Computed values

- HfZr3TiN5 [I4mm, no. 107], S incorporated on the N sublattice (S_{N}) (next to 4 Hf and 2 Zr), site fraction 1/25: SevenNet-0 (machine-learned potential) ΔE_sub 1.98 eV
- BaAgSbSe3 [P21/m]: hybrid DFT (HSE06) computed largest energy gap near the Fermi level 1.262 eV, computed gap between the highest occupied and lowest unoccupied levels 1.262 eV
- La4YSe5 [I4/mmm, no. 139]: DFT-PBEsol computed bandgap energy 0.00 eV
- TiFeCuAl [F-43m, no. 216]: DFT-PBEsol bulk modulus K 175 GPa
- Mg2CrMn3S8 [R-3m], As substituting for S (next to 1 Mg and 3 Mn), 1 in 16: DFT (LDA) average DOS within approximately ±0.4 eV of the Fermi level 0.355 states/eV per atom, spin polarization near the Fermi level 72.99 %, net μ_spin per cell 28.99 μ_B, largest local spin magnetic moment μ_spin 4.142 μ_B
- MnPtGe [P-6m2], (11-20) surface, 4.2 Å film: hybrid DFT (HSE06) average DOS within approximately ±0.2 eV of the Fermi level 0.452 states/eV per atom, spin polarization near the Fermi level -5.05 %, largest local spin magnetic moment μ_spin 4.374 μ_B
- BaAlBO3F2 [P63/m, no. 176], neutral Al on the Ba site (Al_{Ba}), 48-atom supercell: r²SCAN0 (remark: doubtful) computed largest energy gap near the Fermi level 3.949 eV; vs experiment: undoped BaAlBO3F2 (P-62c): optical gap = 7.52 eV (UV absorption edge)
- Ca2Pt2In [C2/c, no. 15]: DFT (LDA) (remark: doubtful: it includes the strain energy of another functional's geometry) E_f -0.91 eV atom⁻¹
- Co3PtNi2 [I41/amd], (001) surface, 10.5 Å film: SOGGA average DOS within approximately ±0.2 eV of the Fermi level 1.298 states/eV per atom, largest local spin magnetic moment μ_spin 1.934 μ_B
- LaNi2Zn5, (010)-cut slab, around 7 Å in thickness, indices relative to the ordered structure's axes, outermost Zn exchanged for Hg: DFT (LDA) computed bandgap energy 0.00 eV
- Ba2GeP2 [P21/c, no. 14], Sb incorporated on the Ge sublattice (Sb_{Ge}), site fraction 1/8: hybrid DFT (HSE06) computed largest energy gap near the Fermi level 0.572 eV, computed gap between the highest occupied and lowest unoccupied levels 0.000 eV
- Ti3V3Pt2 [R32]: MACE-MPA-0 (machine-learned potential) bulk modulus K 161 GPa